hexagonal SrTl$_{2}$O$_{2}$ (P6$_{3}$mc, no. 186) by HSE06 → calculated minimum direct band gap 2.55 eV, calculated fundamental gap including spin–orbit effects 2.38 eV
rhombohedral Zr$_{2}$Pa$_{3}$N$_{5}$ (R$\bar{3}$m, no. 166) by r2SCAN → shear modulus μ 111 GPa, Young's modulus 288 GPa
tetragonal Au$_{4}$Li$_{2}$Rb (P4/mmm, no. 123) by r2SCAN → ΔH$_{f}$ -0.40 eV/atom
Cu15Si4 (I-43d), interstitial H by r2SCAN → binding energy of an extra hydrogen atom to the host lattice -0.59 eV, excess volume of the cell with one added H atom over the pristine cell 4.3 Å3, change in total cell magnetisation on addition of one hydrogen atom 0.00 Bohr magnetons
tetragonal AlIr$_{5}$Mg$_{2}$B$_{2}$ (P4/mbm, no. 127), (1 1 0)-oriented surface by RPBE → E$_{ads}$(O) from RPBE -0.88 eV, E$_{ads}$(C) from RPBE 1.22 eV, difference in energy of adsorption (C minus O) at the GGA-RPBE level 2.10 eV
B-niobia by derived from HSE06, and from the study of self-trapping (r2SCAN, with the carrier's self-interaction removed), with any spin-orbit correction → calculated bandgap with any SOC correction, minus the depth of the hole polaron level 2.63 eV
L10 AgPd (P4/mmm, no. 123), (1 1 0)-oriented surface by r2SCAN+rVV10 → surface energy 1.70 J/m^2
CuS (Pbca) by r2SCAN+rVV10 → bulk modulus B 99 GPa
orthorhombic SrSiB$_{2}$O$_{6}$ (Ibam, no. 72) by r2SCAN → ΔH$_{f}$ -2.89 eV/atom
orthorhombic AlLiRb$_{2}$As$_{2}$ (Cmce, no. 64), (0 1 0)-oriented surface by HSE06, as a correction to r2SCAN+rVV10 → E$_{vac}$ − E$_{VBM}$ (HSE06) 1.70 eV, electron affinity χ of the lowest-energy surface calculated with HSE06 -0.61 eV
Cs4KAu4Br (P4/mmm), Ca on K's site by derived from the study of a defect (r2SCAN+rVV10, against HSE06's band edges) → formation energy of the ionized donor at the CBM 0.38 eV
rhombohedral Sc$_{2}$CoBiCaI$_{4}$ (R3m, no. 160) by r2SCAN+rVV10 → net spin moment 0.00 Bohr magnetons per atom
Sb2O5 (C2/c) by HSE06 → ΔH$_{f}$ -1.24 eV/atom; vs measured: formation enthalpy = -971.9 kJ/mol (298 K, Barin thermochemical tables)
beta-copper(I) aluminate, (0 1 0)-oriented surface by r2SCAN (remark: perhaps lowered by a distortion) → surface energy 1.25 J/m^2
Cu2ZnGeTe2S2 (P1), (10-1) surface by r2SCAN+rVV10 → surface energy 0.59 J/m^2
cubic tin(II) sulfide (SnS) (Im$\bar{3}$, no. 204) by r2SCAN+rVV10 → crystal density 4.30 g/cc, energy relative to competing phases 206 meV atom⁻¹, cohesion energy 3.59 eV/atom; vs measured: SnS (Pnma): cohesive energy = 682 kJ/mol (heats of formation); SnS (orthorhombic, Pnma): density = 5.22 g/cm³ (298 K)
monoclinic Bi$_{15}$Ni$_{26}$S$_{16}$ (Pm, no. 6) by r2SCAN+rVV10 → shear modulus μ 20 GPa, Young's modulus 56 GPa
monoclinic Zr$_{11}$ScN$_{16}$ (Pm, no. 6) by r2SCAN → ΔH$_{f}$ -1.76 eV/atom
orthorhombic Be$_{2}$MgSeS$_{2}$ (Imm2, no. 44) by HSE06 with spin-orbit coupling where it matters, at 300 K → HSE06 hole DOS mass 2.02 m_0
NiIrPt (P-3m1) by LDA → net spin moment 0.00 Bohr magnetons per atom
cubic B$_{3}$AsO$_{6}$ (Pa$\bar{3}$, no. 205) by r2SCAN → bulk modulus B 14 GPa
monoclinic tellurium pentoxide (Te$_{2}$O$_{5}$) (P2$_{1}$, no. 4) by r2SCANh → calculated energy band gap 3.22 eV
trigonal TlHf$_{2}$B$_{3}$ (P$\bar{3}$m1, no. 164) by r2SCAN → crystal density 12.28 g/cc, energy relative to competing phases 63 meV atom⁻¹, cohesion energy 6.31 eV/atom, density of states at the Fermi level 0.36 per eV per atom
orthorhombic V$_{2}$Th$_{2}$O$_{9}$ (Cmce, no. 64) by r2SCAN+U → shear modulus μ 30 GPa, Young's modulus 83 GPa
monoclinic Ga$_{3}$InS$_{5}$ (P2$_{1}$, no. 4) by r2SCAN+rVV10 → volume per atom 23.0 Å3/atom
L10 GaMn (P4/mmm, no. 123) by r2SCAN → ΔH$_{f}$ -0.24 eV/atom
TaS (R-3m), (0001) surface by r2SCAN+rVV10 → electron work function 5.39 eV
rhombohedral Al$_{4}$RuCo$_{3}$ (R$\bar{3}$m, no. 166) by r2SCAN → volume per atom 11.8 Å3/atom
tetragonal Pd$_{4}$LaBaGeSi$_{3}$ (P4/nmm, no. 129) by PBEsol → shear modulus μ 40 GPa, Young's modulus 103 GPa
tetragonal Be$_{8}$CuAg$_{15}$Ge$_{8}$O$_{32}$ (I$\bar{4}$, no. 82), element: Cu by a learned potential, harmonic, on a structure that the potential relaxed and DFT didn't → minimum optical mode frequency at Γ from a machine-learning force field (MLFF, imaginary modes negative) -48 cm⁻¹, highest Γ-point phonon frequency without LO-TO splitting (machine-learning potential) 872 cm⁻¹, minimum phonon frequency over cell-doubling q-points with a machine-learned interatomic potential (negative values denote imaginary frequencies) -39 cm⁻¹, wavenumber of the largest imaginary mode from a machine-learned force field (written as negative, 0 if absent) -48 cm⁻¹, upper limit of the phonon spectrum predicted by an ML potential 884 cm⁻¹
CuZn2Al3O8 (R-3m) by r2SCAN → crystal density 4.99 g/cc, energy relative to competing phases -3 meV atom⁻¹, cohesion energy 5.29 eV/atom
orthorhombic MgPb$_{2}$CaO$_{6}$ (Pmn2$_{1}$, no. 31) by r2SCAN → crystal density 7.42 g/cc, energy relative to competing phases 83 meV atom⁻¹, cohesion energy 4.44 eV/atom